| Compound | Symmetry | System | Functional | Remark | Cell volume per atom [A^3/atom] | observed |
|---|---|---|---|---|---|---|
| anti-ThCr2Si2-type Dy2BiO2 | - | - | PET-OMat-S (machine-learned potential) | - | 20.5 | - |
| Mn3Si2 | R-3m | - | AM05 | - | 12.1 | - |
| elemental chromium | Im-3m | -0.5% biaxial strain in the (001) plane | DFT-PBEsol | - | 11.1 | unstrained Cr (Im-3m): volume = 11.99 Å³/atom (diffraction) |
| SrH2F4 | Fddd | - | DFT (r2SCAN) | - | 12.3 | - |
| Cd2Al2Se3Te2 | P-3m1 | +1.5% biaxial strain in the (0001) plane | HSE06+D3 | - | 27.9 | - |
| NbW3S3Se5 | P3m1 | -2% biaxial strain in the (0001) plane | GFN1-xTB (tight binding) | doubtful: it relaxed to a cell whose proportions differ from the given one's by over 8% | 17.2 | - |
| Ba2TlPCl2 | P-6m2 | +1.5% biaxial strain in the (0001) plane | DFT-PBEsol | - | 33.9 | - |
| SnPbGe2 | Pmc21 | - | DFT-PBEsol | - | 29.8 | - |
| Ta3PdAu2Zn6 | Cmmm | - | DFT (r2SCAN) | - | 15.4 | - |
| Y3GeS2 | C2/c | - | MACE-MPA-0 (machine-learned potential) | - | 22.7 | - |
| Co4NiCu5 | Cm | +2.4% biaxial strain in the (100) plane | DFT-PBEsol | - | 11.2 | - |
| FrAgCu2S2 | C2/c | P-1 order | PET-MAD-S 1.6 (machine-learned potential) | doubtful: it relaxed to a cell whose proportions differ from the given one's by over 8% | 29.9 | - |
| PdCu8 | I4/mmm | +1.2% uniaxial strain along [001] | DFT (r2SCAN) | - | 11.9 | - |
| ordered Hf0.5Zr0.5Fe2 | F-43m | - | PET-OMat-S (machine-learned potential) | - | 14.2 | - |
| Al4Ru5 | I4/mmm | - | PET-OMat-S (machine-learned potential) | - | 14.6 | - |
| NiRh3Co4 | P4mm | -0.75% uniaxial strain along [110] | MACE-MPA-0 (machine-learned potential) | - | 12.3 | - |
| ScCo2Ga2 | I4/mmm | - | DFT-PBEsol | - | 14.8 | - |
| CoNiO3 | R-3 | - | DFT-PBEsol | - | 8.6 | - |
| C4H6Cl10Ge4 | P-1 | +0.5% uniaxial strain along [010] | r²SCAN+D3(BJ) | - | 19.4 | - |
| ordered Ta0.5Nb0.5Zn2Tl | P4/mmm | - | DFT (r2SCAN) | - | 17.1 | - |
| molybdenum(IV) sulfide | R-3m | - | rev-vdW-DF2 | - | 17.9 | MoS2 (R3m): volume = 17.73 Å³/atom (diffraction) |
| SrPd2In | Pmma | +1% biaxial strain in the (001) plane | DFT-PBEsol | - | 22.3 | - |
| Rh2Pd3Pt3 | C222 | - | DFT (r2SCAN) | - | 14.7 | - |
| Ti3Co2NiSi3 | Cm | +0.75% biaxial strain in the (001) plane | DFT-PBEsol | - | 14.2 | - |